Simulation summary

Experimentally, Zn2Mo3O8 (P63mc) has a volume of 11.06 Å³/atom (293 K, diffraction). At the r2SCAN+U level, Zn2Mo3O8 (P3m1) shows a volume per atom of 11.1 Å^3/atom.

At the r2SCAN level, Be2Pt (Fddd) shows a volume per atom of 10.4 Å^3/atom.

At the r2SCAN level, CsCl-type AlY shows a volume per atom of 23.4 Å^3/atom.

According to r2SCAN, TaBa2TlO6 (Fm-3m) has a volume per atom of 15.0 Å^3/atom.

At the r2SCAN+U+rVV10 level, VBaCl3 (P21/m) shows a volume per atom of 25.2 Å^3/atom.

As measured, Cu3O2H2F4 (P21/c) has a volume of 10.08 Å³/atom (diffraction). According to r2SCAN, Cu3O2H2F4 (P21/c) has a volume per atom of 10.1 Å^3/atom.

At the r2SCAN level, Ni2MgLa2 (P4/mbm) shows a volume per atom of 22.6 Å^3/atom.

According to PBE, Ta2Si4C7 (P-3m1) has a volume per atom of 10.9 Å^3/atom.

According to r2SCAN, CaAlSiF (P4/nmm) has a volume per atom of 17.7 Å^3/atom.

In experiments on NiLa2O4 (Cmce), the volume is 13.39 Å³/atom (diffraction). At the r2SCAN level, LTO NiLa2O4 shows a volume per atom of 13.5 Å^3/atom.

At the r2SCAN level, Be2Co2Zr (C2/m) shows a volume per atom of 12.0 Å^3/atom.

At the r2SCAN level, PbPd2Ba5 (I4/mcm) shows a volume per atom of 38.4 Å^3/atom.